1. Ga4N2AsSb (#115), P at the Sb position, 1 in every 4 substituted: r2SCAN (remark: doubtful) density of states within about 0.4 eV of the Fermi level 0.114 states/eV per atom
2. TaTiHf2N (#123): PBEsol density of states within about 0.4 eV of the Fermi level 0.741 states/eV per atom
3. Rh8LaMg3 (#8), neutral Mg-on-Rh antisite defect (site 4 of 4), 36 atoms per supercell: SG4 density of states within about 0.4 eV of the Fermi level 0.873 states/eV per atom
4. famatinite Cu3SbS4 (I-42m), Fe substituting for Cu (site 1 of 2), 1 in 12: r2SCAN density of states within about 0.4 eV of the Fermi level 0.279 states/eV per atom, spin polarisation near the Fermi level -0.20 %, net spin moment of the cell 3.828 μB, largest spin moment on one atom 3.279 μB
5. AlPd3 (#140), Sn at the Al position, 1 in every 8 substituted: r2SCAN density of states within about 0.4 eV of the Fermi level 0.495 states/eV per atom
6. 1T-VS2 (P-3m1), Ti substituting for V, 1 in 9: HSE06+D3(BJ) density of states within about 0.4 eV of the Fermi level 0.070 states/eV per atom, spin polarisation near the Fermi level 54.83 %, net spin moment of the cell 8.017 μB, largest spin moment on one atom 1.123 μB
7. CuZrP2 (P4/nmm), Au substituting for Cu, 1 in 8: HISS density of states within about 0.4 eV of the Fermi level 0.220 states/eV per atom
8. Al6Au5Ag3 (#38): mBEEF density of states within about 0.4 eV of the Fermi level 0.201 states/eV per atom
9. Ni2Rh2AsP (#99): HSE06 (remark: doubtful: the average over energy may be far from the value at the Fermi level itself, and can even change the other way) density of states within about 0.4 eV of the Fermi level 0.105 states/eV per atom
10. GaAu2PdSc4 (#166): r2SCAN density of states within about 0.4 eV of the Fermi level 0.649 states/eV per atom
11. ThCrS3 (Pnma): PBEsol (remark: not the ground state) density of states within about 0.4 eV of the Fermi level 0.510 states/eV per atom, spin polarisation near the Fermi level -16.57 %, largest spin moment on one atom 2.134 μB
12. V2MgO4 (#74), Sb at the Mg position, 1 in every 4 substituted: PBEsol density of states within about 0.4 eV of the Fermi level 0.455 states/eV per atom, spin polarisation near the Fermi level 83.29 %, net spin moment of the cell 17 μB, largest spin moment on one atom 1.803 μB
13. AlMoTa2N2 (#11), neutral vacancy on the Mo sublattice, 24 atoms per supercell: HISS density of states within about 0.4 eV of the Fermi level 0.184 states/eV per atom
14. In2Pd3S2 (#166), Se at the S position, 1 in every 8 substituted: AM05 density of states within about 0.4 eV of the Fermi level 0.445 states/eV per atom
15. Al2CoTa (#123), neutral vacancy on the Co sublattice, 32 atoms per supercell: r2SCAN density of states within about 0.4 eV of the Fermi level 0.389 states/eV per atom
16. Pd6YCa (#123), neutral vacancy on the Pd sublattice (next to 2 Ca, 8 Pd and 2 Y), 32 atoms per supercell: SCAN+rVV10 density of states within about 0.4 eV of the Fermi level 0.653 states/eV per atom
17. PbFeO3 (#148): r2SCAN density of states within about 0.4 eV of the Fermi level 0.290 states/eV per atom, spin polarisation near the Fermi level 86.02 %, largest spin moment on one atom 3.401 μB; vs observed: PbFeO3 (charge-ordered orthorhombic perovskite superstructure, Cmcm): ordered moment 3.8 μB (for Fe, 2 K, neutron powder diffraction)
18. HfZrIrNi (F-43m): PBEsol density of states within about 0.4 eV of the Fermi level 0.873 states/eV per atom
19. IrGe2 (#12), neutral vacancy on the Ir sublattice, 36 atoms per supercell: BEEF-vdW density of states within about 0.4 eV of the Fermi level 0.355 states/eV per atom
20. Zr6MgN (#2), Nb at the Zr position (14-fold site), 1 in every 18 substituted: r2SCAN density of states within about 0.4 eV of the Fermi level 0.869 states/eV per atom
21. Ni5Pt2Co2Fe3 (#25), neutral vacancy on the Ni sublattice (site 2 of 5), 48 atoms per supercell: PBEsol density of states within about 0.4 eV of the Fermi level 0.866 states/eV per atom, spin polarisation near the Fermi level -42.21 %, net spin moment of the cell 61.73 μB, largest spin moment on one atom 2.976 μB
22. AgNi6S8 (#148), neutral vacancy on the S sublattice (next to 1 Ag and 3 Ni), 30 atoms per supercell: HSE12s density of states within about 0.4 eV of the Fermi level 0.316 states/eV per atom
23. Rh7Ti (#225): rSCAN density of states within about 0.4 eV of the Fermi level 0.962 states/eV per atom
24. HfTi2Co2Li3 (Ama2): r2SCAN density of states within about 0.4 eV of the Fermi level 0.698 states/eV per atom, energy of mixing from Hf3Co2Li3 and Ti3Co2Li3 in the P-62m structure 13.91 meV/atom